When Li2BiNbO6 (lithium bismuth niobium oxide) (space group R-3, rhombohedral) is calculated with GGA-PBE, the crystallographic density Dx is 5.910 g/cm³, the mean NN distance is 1.986 angstrom, the lattice constant a is 5.265 angstrom, the lattice parameter c is 14.46 angstrom and the mean distance between the bismuth site and the 6 closest atoms is 2.135 angstrom.

We ran GGA-PBEsol on the Mn-Fe-Pd-Pt compound MnFePdPt (space group Pmm2, orthorhombic) (remark: not the ground state) and found that its crystallographic density Dx is 12.39 g/cm³, its mean NN distance is 2.664 angstrom, its lattice constant a is 2.750 angstrom, its lattice parameter b is 3.663 angstrom, its lattice parameter c is 5.485 angstrom and its mean distance between the platinum site and the 12 closest atoms is 2.693 angstrom.

When tantalum(III) nitride (space group P63/mmc, hexagonal) is calculated with GGA-PBEsol, the crystallographic density Dx is 15.29 g/cm³, the mean NN distance is 2.220 angstrom, the lattice constant a is 2.888 angstrom, the lattice parameter c is 5.860 angstrom and the shortest interatomic distance involving Ta is 2.220 angstrom. In experiments on TaN (P63/mmc), a = 3.048, c = 4.918 Å (diffraction). In experiments on TaN (hexagonal, P-62m), the density is 14.1 g/cm³ (directly measured, not X-ray density).

We ran GGA-PBEsol on Zr3Ge3N8 (space group R3, rhombohedral) and found that its crystallographic density Dx is 5.743 g/cm³, its mean NN distance is 1.906 angstrom, its lattice constant a is 9.408 angstrom, its lattice parameter c is 6.830 angstrom and its mean distance between the zirconium site and the 4 closest atoms is 2.114 angstrom.

We ran GGA-PBEsol on the Ni-Cu compound NiCu (space group Pm-3m, cubic) and found that its crystallographic density Dx is 9.355 g/cm³, its mean NN distance is 2.415 angstrom, its lattice constant a is 2.789 angstrom and its mean distance between the copper site and the 8 closest atoms is 2.415 angstrom.

When La2FeScO6 (lanthanum iron scandium oxide) (space group P4/mmm, tetragonal) is calculated with GGA-PBEsol, the crystallographic density Dx is 6.594 g/cm³, the mean NN distance is 2.076 angstrom, the lattice constant a is 3.929 angstrom, the lattice parameter c is 7.743 angstrom and the mean distance between the scandium site and the 6 closest atoms is 1.987 angstrom.

We ran DFT-LDA on TaSbSe5 (space group Pm) (at 12 GPa) and found that its crystallographic density Dx is 8.047 g/cm³, its mean NN distance is 2.476 angstrom and its mean first-shell distance ⟨R⟩ for the Se site is 2.637 angstrom.

When GdGa2AlO6 (gadolinium gallium aluminum oxide) (space group Cm, monoclinic) is calculated with GGA-PBEsol, the crystallographic density Dx is 5.871 g/cm³, the mean NN distance is 1.872 angstrom, the lattice constant a is 12.63 angstrom, the lattice parameter b is 3.194 angstrom, the lattice parameter c is 6.018 angstrom and the conventional unit cell angle β is 102.0 degrees.

When B-phase vanadium(IV) oxide is calculated with GGA-PBE, the crystallographic density Dx is 4.005 g/cm³, the mean NN distance is 1.816 angstrom, the lattice constant a is 12.02 angstrom, the lattice parameter b is 3.722 angstrom, the lattice parameter c is 6.428 angstrom and the conventional unit cell angle β is 107.0 degrees. Measurements on it find a density of 4.05 g/cm³ (VO2(B)) and a = 12.093, b = 3.702, c = 6.433 Å (on the paper's own axes).

When ScBN2 (space group P-3m1, trigonal) is calculated with GGA-PBEsol, the crystallographic density Dx is 4.237 g/cm³, the mean NN distance is 1.927 angstrom, the lattice constant a is 2.826 angstrom, the lattice parameter c is 14.24 angstrom and the mean distance between the boron site and the 6 closest atoms is 1.909 angstrom.

We ran GGA-PBEsol on Hf4VC5 (hafnium vanadium carbide) (space group I4/mmm, tetragonal) and found that its crystallographic density Dx is 11.82 g/cm³, its mean NN distance is 2.193 angstrom, its lattice constant a is 3.210 angstrom, its lattice parameter c is 22.48 angstrom and its mean distance between the vanadium site and the 6 closest atoms is 2.218 angstrom.

When Ta4Si3Ge (space group Pmmm, orthorhombic) is calculated with GGA-PBEsol, the crystallographic density Dx is 11.68 g/cm³, the mean NN distance is 2.578 angstrom, the lattice constant a is 3.537 angstrom, the lattice parameter b is 4.678 angstrom, the lattice parameter c is 7.566 angstrom and the mean distance between the tantalum site and the 12 closest atoms is 2.844 angstrom.

When Cu2AsCl (space group P3m1, trigonal) is calculated with GGA-PBE, the crystallographic density Dx is 5.111 g/cm³, the mean NN distance is 2.308 angstrom, the lattice constant a is 3.509 angstrom and the mean first-shell distance ⟨R⟩ for the Cu site is 2.384 angstrom.

When bismuth(III) bromide (space group P-3, trigonal) is calculated with PBE+D3(BJ), the crystallographic density Dx is 4.948 g/cm³, the mean NN distance is 2.881 angstrom, the lattice constant a is 7.126 angstrom, the lattice parameter c is 20.55 angstrom and the mean distance between the bromine site and the 2 closest atoms is 2.886 angstrom. As measured, BiBr3 (P21/c) has a density of 5720 kg/m³ (298 K).

When Mg4SSe2Te (space group P3m1, trigonal) is calculated with GGA-PBEsol, the crystallographic density Dx is 3.210 g/cm³, the mean NN distance is 2.561 angstrom, the lattice constant a is 4.254 angstrom, the lattice parameter c is 27.39 angstrom and the mean distance between the magnesium site and the 4 closest atoms is 2.598 angstrom.

When AuSbSe2 (space group P3m1, trigonal) is calculated with GGA-PBEsol, the crystallographic density Dx is 6.950 g/cm³, the mean NN distance is 2.581 angstrom, the lattice constant a is 4.637 angstrom, the lattice parameter c is 6.117 angstrom and the mean distance between the gold site and the 4 closest atoms is 2.684 angstrom.

When LuCoFeO4 (lutetium cobalt iron oxide) (space group R3m, rhombohedral) is calculated with GGA-PBE, the crystallographic density Dx is 6.874 g/cm³, the mean NN distance is 2.014 angstrom, the lattice constant a is 3.435 angstrom, the lattice parameter c is 25.08 angstrom and the mean distance between the iron site and the 5 closest atoms is 2.005 angstrom.

When the Ag-In compound AgIn2 (space group I4/mmm, tetragonal) is calculated with GGA-PBE, the crystallographic density Dx is 7.916 g/cm³, the mean NN distance is 3.063 angstrom, the lattice constant a is 3.299 angstrom, the lattice parameter c is 13.01 angstrom and the mean distance between the silver site and the 12 closest atoms is 3.141 angstrom.

We ran DFT-LDA on rock-salt ScSb (space group Fm-3m) (-1% uniaxial strain along [001]) and found that its crystallographic density Dx is 5.861 g/cm³, its mean NN distance is 2.848 angstrom, its shortest Sb nearest-neighbour distance is 2.848 angstrom, its distance from Sb to its farthest first-shell neighbor is 2.880 angstrom and its mean lateral strain ε_lat is 0.117 %.

We ran PBE+D3(BJ) on InGaS2 (indium gallium sulfide) (space group P63mc, hexagonal) and found that its crystallographic density Dx is 4.332 g/cm³, its mean NN distance is 2.445 angstrom, its lattice constant a is 3.727 angstrom, its lattice parameter c is 15.85 angstrom and its mean distance between the sulfur site and the 3 closest atoms is 2.445 angstrom.

When Ga4N3P (space group Imm2, orthorhombic) is calculated with PBE+D3(BJ), the crystallographic density Dx is 5.365 g/cm³, the mean NN distance is 1.969 angstrom, the lattice constant a is 3.482 angstrom, the lattice parameter b is 10.23 angstrom, the lattice parameter c is 6.117 angstrom and the mean first-shell distance ⟨R⟩ for the Ga site is 1.988 angstrom.

We ran GGA-PBEsol on Hg3SSeTe (space group P3m1, trigonal) and found that its crystallographic density Dx is 7.905 g/cm³, its mean NN distance is 2.643 angstrom, its lattice constant a is 4.360 angstrom, its lattice parameter c is 21.44 angstrom and its mean distance between the mercury site and the 4 closest atoms is 2.678 angstrom.

When ZrPtCo5Ge6 (zirconium platinum cobalt germanide) (space group Cmm2, orthorhombic) is calculated with GGA-PBEsol, the crystallographic density Dx is 9.745 g/cm³, the mean NN distance is 2.429 angstrom, the lattice constant a is 5.043 angstrom, the lattice parameter b is 8.849 angstrom, the lattice parameter c is 7.765 angstrom and the mean distance between the platinum site and the 10 closest atoms is 2.556 angstrom.

When Sc3PbC (scandium lead carbide) (space group Pm-3m, cubic) ((001)-plane biaxial strain: -1.5%) is calculated with GGA-PBE, the crystallographic density Dx is 6.351 g/cm³, the mean NN distance is 2.442 angstrom, the shortest Sc nearest-neighbour distance is 2.246 angstrom, the distance from Sc to its farthest first-shell neighbor is 2.294 angstrom and the lattice strain Δd/d0 of the (001) planes is 0.608 %.

When Hf4PtSi3 (space group Pm) is calculated with GGA-PBE, the crystallographic density Dx is 11.50 g/cm³, the mean NN distance is 2.607 angstrom, the lattice constant a is 5.314 angstrom, the lattice parameter b is 3.810 angstrom, the lattice parameter c is 7.084 angstrom and the conventional unit cell angle β is 90.24 degrees.

We ran r2SCAN meta-GGA on Y2HgP2Br2 (space group R3m) and found that its crystallographic density Dx is 4.788 g/cm³, its mean NN distance is 2.694 angstrom, its lattice constant a is 8.253 angstrom, its lattice parameter c is 21.17 angstrom and its mean first-shell distance ⟨R⟩ for the Hg site is 2.496 angstrom.

When LaVS4 (lanthanum vanadium sulfide) (space group P2/m, monoclinic) is calculated with PBE+D3(BJ), the crystallographic density Dx is 4.537 g/cm³, the mean NN distance is 2.370 angstrom, the lattice constant a is 4.251 angstrom, the lattice parameter b is 3.702 angstrom, the lattice parameter c is 7.532 angstrom and the conventional unit cell angle β is 100.8 degrees.

We ran GGA-PBEsol on ZrSi3CGe3 (space group Pmm2) and found that its crystallographic density Dx is 4.325 g/cm³, its mean NN distance is 2.181 angstrom, its lattice constant a is 3.872 angstrom, its lattice parameter b is 7.058 angstrom, its lattice parameter c is 5.695 angstrom and its mean distance between the zirconium site and the 4 closest atoms is 2.442 angstrom.

When chromous bromide (space group P42/mnm, tetragonal) (under 3 GPa) is calculated with rVV10, the crystallographic density Dx is 4.757 g/cm³, the mean NN distance is 2.588 angstrom and the shortest interatomic distance involving Cr is 2.588 angstrom. Measurements on CrBr2 (monoclinic, C2/m) at ambient pressure find a density of 4.236 g/cm³ (298 K).

We ran GGA-PBE on Sr2RuSnO6 (space group I4/m) (remark: not the ground state) and found that its crystallographic density Dx is 6.197 g/cm³, its mean NN distance is 2.130 angstrom, its lattice constant a is 5.671 angstrom, its lattice parameter c is 8.181 angstrom and its mean distance between the ruthenium site and the 6 closest atoms is 2.019 angstrom.

We ran r2SCAN meta-GGA on Hf3GeO8 (space group P-43m, cubic) and found that its crystallographic density Dx is 9.568 g/cm³, its mean NN distance is 1.954 angstrom, its lattice constant a is 5.036 angstrom and its mean distance between the germanium site and the 4 closest atoms is 1.782 angstrom.

When Cr3Si (space group Pm-3n) (-2% biaxial strain in the (110) plane) is calculated with r2SCAN meta-GGA, the crystallographic density Dx is 7.017 g/cm³, the mean NN distance is 2.276 angstrom, the shortest Cr nearest-neighbour distance is 2.192 angstrom, the distance from Cr to its farthest first-shell neighbor is 2.758 angstrom and the lattice strain Δd/d0 of the (110) planes is 1.402 %. Experimentally, unstrained Cr3Si (A15, Pm-3n) has a density of 6.5 g/cm³.